Calculated properties

[r2SCAN+rVV10] NiOBr [Pmmn]: net spin moment = 0.33 Bohr magnetons per atom
[r2SCAN+rVV10] Nb2ClF7 [Cm]: ρ = 3.73 g/cm^3, energy of cohesion = 5.12 eV/atom
[r2SCAN+rVV10] PbWO4 [I41/amd]: average volume per atom = 17.1 Å3/atom [measured: PbWO4 (I41/a): volume 14.91 Å³/atom (diffraction)]
[DFT-PBE] Tm2O2S [P-3m1]: E_form = -3.24 eV/atom
[DFT-HSE06] Ra2BiI [R-3m]: calculated bandgap = 1.44 eV
[DFT-HSE06] Ba2GeTe2Se2 [P21/m]: calculated bandgap = 1.55 eV
[DFT-r2SCAN] PbZr3O8 [P1]: shear modulus μ = 83 GPa, tensile modulus = 207 GPa
[r2SCAN+U] Ba4FeO5 [P-4m2]: E_form = -2.60 eV/atom
[r2SCAN+rVV10] WOBr4 [I4]: E_form = -1.00 eV/atom [measured: formation enthalpy -551.5 kJ/mol (single crystal)]
[DFT-r2SCAN] LiNb3O6 [C2/m]: net spin moment = 0.00 Bohr magnetons per atom
[DFT-r2SCAN] Mo3S4 [P-1]: E_form = -0.75 eV/atom
[DFT-PBE] Ta3Si2 [P4/mbm], NM calculation: E_form = -0.56 eV/atom
[r2SCAN+rVV10] CsCoMnS3 [C2221]: ρ = 3.83 g/cm^3, energy relative to competing phases = 57 meV per atom, energy of cohesion = 4.04 eV/atom
[DFT-r2SCAN] Gd4O2N3H [R3m]: net spin moment = 0.00 Bohr magnetons per atom
[DFT-r2SCAN] BiCuF6 [P21/c]: average volume per atom = 15.2 Å3/atom
[DFT-r2SCAN] Rb3InTeI4 [R3m]: ρ = 3.37 g/cm^3, energy relative to competing phases = 114 meV per atom, energy of cohesion = 2.55 eV/atom
[DFT-r2SCAN] full-Heusler Na2TlSb: bulk elastic modulus = 27 GPa
[r2SCAN+rVV10] Rb2PdO2 [Immm]: net spin moment = 0.00 Bohr magnetons per atom
[DFT-r2SCAN] RbReN2S [Pbcm]: average volume per atom = 25.7 Å3/atom
[r2SCAN+rVV10] Ba2TaIrSe6 [Pnnm]: average volume per atom = 25.8 Å3/atom
[r2SCAN+rVV10] RbMgI3 [Pnma]: E_form = -1.43 eV/atom
[G0W0 with spin-orbit coupling] LuWN3 [Pna21]: calculated bandgap = 2.02 eV
[DFT-HSE06] CsNaS [P213]: calculated bandgap = 3.09 eV
[DFT-r2SCAN] PtPb2I [R-3m]: net spin moment = 0.00 Bohr magnetons per atom
[DFT-r2SCAN] CrRh [P4/mmm]: largest atomic magnetic moment = 2.91 μB, spontaneous magnetization = 0.00 T, abs(P(E_F)) = 0.0 %, energy of the lowest non-ferromagnetic order relative to the ferromagnetic state = -224 meV per magnetic atom
[DFT-HSE06] CsSrCl3 [Cmcm]: calculated bandgap = 6.67 eV
[Slack's formula on r2SCAN+rVV10's elastic constants] BaCu2O3 [Cmmm]: phonon thermal conductivity at T = 300 K (Slack model) = 6.0 W/(m·K)
[r2SCAN+rVV10] Tl2Ag2GeTe4 [Fmm2]: average volume per atom = 29.6 Å3/atom
[DFT-PBE] B33 TiNi [Cmcm]: ρ = 6.39 g/cm^3, energy relative to competing phases = -21 meV per atom, energy of cohesion = 5.43 eV/atom, electronic DOS g(E_F) = 0.52 per eV per atom [measured: TiNi (austenite, Pm-3m): density 6.45 g/cm³ (typical value for wire)]
[DD-r2SCANH] AlV2BO8 [C2]: calculated bandgap = 6.36 eV
[DFT-r2SCAN] Zr2VGe3Sb3 [P4/nmm]: ρ = 7.56 g/cm^3, energy relative to competing phases = 41 meV per atom, energy of cohesion = 4.40 eV/atom, electronic DOS g(E_F) = 0.29 per eV per atom
[DFT-r2SCAN] BaAgF6 [P-1]: largest atomic magnetic moment = 0.38 μB, spontaneous magnetization = 0.00 T, energy of the lowest non-ferromagnetic order relative to the ferromagnetic state = -4 meV per magnetic atom